| Formula | Symmetry | System | Method | Remark | Result | experiment |
|---|---|---|---|---|---|---|
| monoclinic Ag4Ge2HgO7 | Cc | - | PBEsol | - | average volume per atom 14.3 Å³ per atom | - |
| C11H17NO3 | P1 | - | rVV10 | doubtful: the cell isn't fully relaxed | average electron effective mass 4.93 m_0 | - |
| orthorhombic O5Os4 | Cmcm | - | r2SCAN+rVV10 | - | density of states within about 0.4 eV of the Fermi energy 0.542 states/eV per atom | - |
| NiAs-type vanadium monosulfide | P63/mmc | - | PET-OMat-S (machine-learned potential) | - | average volume per atom 13.3 Å³ per atom | volume 14.21 Å³/atom (diffraction) |
| monoclinic Co2CrCuO4 | C2/m | +2.4% isotropic strain within the (001) plane | PBEsol | - | average volume per atom 10.2 Å³ per atom | - |
| rhombohedral AlNiO3 | R3c | - | PBEsol+DMFT | - | largest lasting magnetic moment of any d shell in the paramagnetic regime 0.779 μ_B; max. instantaneous d moment 1.423 μ_B; quasiparticle mass enhancement 2.771 | - |
| orthorhombic MgO4Sc2 | Cmce | - | SevenNet-l3i5 (machine-learned potential) | - | ΔE_f -3.10 eV/atom | - |
| monoclinic BiH2I4La | C2/m | - | PET-OMat-S+D3(BJ) (machine-learned potential) | without LO-TO splitting | highest optical phonon frequency at Γ 911 cm-1 | - |
| trigonal Ga2Ni2ScSr | P-3m1 | - | r²SCAN | - | average volume per atom 19.1 Å³ per atom | - |
| cubic CaMg | Pm-3m | - | BLYP | - | density of states within about 0.2 eV of the Fermi energy 0.882 states/eV per atom; VRH shear modulus G 13.87 GPa; VRH Young's modulus 34.48 GPa; C11 31.61 GPa; C12 17.74 GPa; C44 21.98 GPa | - |
| trigonal FeV2 | P-3m1 | - | LDA | - | density of states within about 0.2 eV of the Fermi energy 0.657 states/eV per atom | - |
| tetragonal C4MoTa3 | I4/mmm | - | PBEsol | - | incompressibility 347 GPa | - |
| Zr2Ag2ZnF14 | C2/m | - | r²SCAN | - | ΔE_f -2.96 eV/atom | - |
| tetragonal Co3MoSi2 | P4/mmm | - | SevenNet-l3i5 (machine-learned potential) | - | VRH shear modulus G 86.32 GPa; VRH Young's modulus 237.9 GPa; C11 379.2 GPa; C12 287.8 GPa; C13 303.5 GPa; C33 373.6 GPa | - |
| Ru2Al3 | I4/mmm | -0.5% biaxial strain in the (001) plane | OFR2 | - | density of states within about 0.2 eV of the Fermi energy 0.262 states/eV per atom; energy difference ΔE with respect to the unstrained lattice 0.904 meV/atom; mean in-plane stress (negative in compression) -1.950 GPa | - |
| monoclinic AgCrTe2 | Cm | - | PBEsol+DMFT | not the ground state | largest lasting magnetic moment of any d shell in the paramagnetic regime 3.449 μ_B; max. instantaneous d moment 3.644 μ_B | - |
| orthorhombic Ge2Ni4Si2Ti3 | Immm | -1% isotropic strain within the (001) plane | SevenNet-0 (machine-learned potential) | - | average volume per atom 13.1 Å³ per atom | - |
| hexagonal FeP2Ta6 | P-62m | - | PBEsol | - | incompressibility 238 GPa | - |
| orthorhombic CrHf4N6Nb | Amm2 | - | HSE06 | - | magnetic moment per atom 0.33 μB per atom | - |
| W2MoSe3STe2 | P1 | Cm order with 42% unlike pairs | evGW0@r2SCAN | - | calculated band-gap energy 1.37 eV | - |
| monoclinic Ge3PbSSe3 | Cm | uniaxial strain ε = -0.75% along [010] | HSE06 | - | calculated band-gap energy 0.75 eV | - |
| S | P3221 | +4.5% biaxial strain in the (11-20) plane, other dimensions held | G0W0+BSE | - | E_b (lowest direct exciton) 0.926 eV; real part of the complex refractive index at 589 nm with excitonic effects 2.372 | unstrained S (amorphous): refractive index 1.998 (at 589 nm, 298 K) |
| trigonal CCe2N2O2 | P-3m1 | - | r²SCAN | - | maximum local spin moment 0.921 μ_B | - |
| orthorhombic Al4GaSiY2 | Amm2 | - | PBEsol | - | incompressibility 81 GPa | - |